First-principles data

At the rev-vdW-DF2 level, Na₂IrO₃ (space group #12) shows a net magnetic moment μ of 0.2 μB per atom. At the r²SCAN+rVV10 level, rock-salt YS shows a bulk modulus K of 103 GPa. In the lab, YS (Fm-3m) shows a bulk modulus of 93 GPa (powder, high-pressure energy-dispersive XRD). According to DFT (PBE), Tl2CeP2S7 (space group P21/c) has a V/N of 28 Å3/atom. In experiments on Tl2CeP2S7 (P21/c), the volume is 25.06 Å³/atom (175 K, diffraction). According to r²SCAN+D3, covellite CuS (space group #194) has a net magnetic moment μ of 0.0 μB per atom. At the revPBE+D3 level, EuCdGeS4 (space group Ama2) (remark: in its own antiferromagnetic order) shows a net magnetic moment μ of 0.0 μB per atom. According to HISS, CuAlTe₂ (space group #122) (on the r2SCAN+rVV10 structure) has a calculated minimum direct band gap of 2.58 eV. Experimentally, CuAlTe2 (I-42d) has a band gap of 2.06 eV (approximate). According to MS2, LiF (space group Fm-3m) has a C33 of 134 GPa, a C44 of 65.9 GPa and a C66 of 65.9 GPa. Measurements on it find a C44 of 62.8 GPa (single crystal, 300 K). At the r²SCAN0 level, Rh2FeSn (space group I4/mmm) shows a net magnetic moment μ of 1.1 μB per atom. In the lab, Rh2FeSn (I4/mmm) shows a saturation moment per atom of 0.76 μB (tetragonally distorted Heusler, from low-field study). According to MS2, ZrB₁₂ (space group #225) has a C33 of 478 GPa, a C44 of 273 GPa and a C66 of 273 GPa. In the lab, it shows a C44 of 265 GPa (low-temperature measurement). According to hybrid DFT (HSE06), scheelite HfGeO₄ has a bulk modulus K of 238 GPa. In the lab, HfGeO4 (I41/a) shows a bulk modulus of 242 GPa (high-pressure angle-dispersive powder X-ray diffraction). According to PET-OMATPES (a learned potential that was trained on r²SCAN), at its own relaxed structure and not DFT's, V₅Ge₃ (space group #140) has a V/N of 14 Å3/atom. In experiments on V5Ge3 (P63/mcm), the volume is 14.23 Å³/atom (diffraction). According to r²SCAN+rVV10, CrB-type NiB has an energy of cohesion of 5.86 eV atom⁻¹. According to r²SCANh, Pr₃Ga₃Ge₂O₁₀S₃ (space group #190) has a lattice parameter a of 10.081 Å and a cell parameter along the c axis of 7.406 Å. According to r²SCAN0, YNiAl (space group #189) has a V/N of 18 Å3/atom. According to LAK, Sc₅Ga₃ (space group #193) has a lattice parameter a of 8.167 Å and a cell parameter along the c axis of 5.967 Å. As measured, Sc5Ga3 (P63/mcm) has a = 8.067, c = 6.036 Å (Si3Mn5 type). According to LAK, CoF2 (space group P42/mnm) has a C33 of 207 GPa, a C44 of 35.3 GPa and a C66 of 90.0 GPa. At the PBE0 level, AlB2-type CrB2 (space group P6/mmm) shows a net magnetic moment μ of 0.8 μB per atom. At the DFT (PBEsol) level, MnBr2 (space group P-3m1) shows a lattice parameter a of 3.784 Å and a cell parameter along the c axis of 6.509 Å. In experiments on MnBr2 (P-3m1), a = 3.869 Å (CdI2 type). At the rVV10 level, Laves phase RbBi₂ shows a V/N of 38 Å3/atom. According to revPBE+D3, 7M-Ca₂Ta₂O₇ has a lattice parameter a of 12.753 Å, a cell length b of 7.399 Å, a cell parameter along the c axis of 42.534 Å and a β angle of 95.67 °. According to HSE06 with spin-orbit coupling, γ-Ag₂WO₄ (on the r2SCAN structure) has a calculated band gap of 3.2 eV. Experiment gives Ag2WO4 (Fd-3m) a band gap of 3.21 eV (powder, diffuse reflectance). According to DFT (PBE), HgSO₄ (space group #31) has a lattice parameter a of 6.547 Å, a cell length b of 5.038 Å and a cell parameter along the c axis of 5.082 Å. Measurements on it find a = 6.581, b = 4.785, c = 4.821 Å (diffraction, on the paper's own axes). At the HSE06 with spin-orbit coupling level, SrHfO₃ (space group #62) (on the r2SCAN structure) shows a calculated band gap of 5.8 eV. As measured, SrHfO3 (Pnma) has a band gap of 6.1 eV (film, spectroscopic ellipsometry). At the DFT (r2SCAN) level, Ru2VGe (space group Fm-3m) shows a lattice parameter a of 5.983 Å.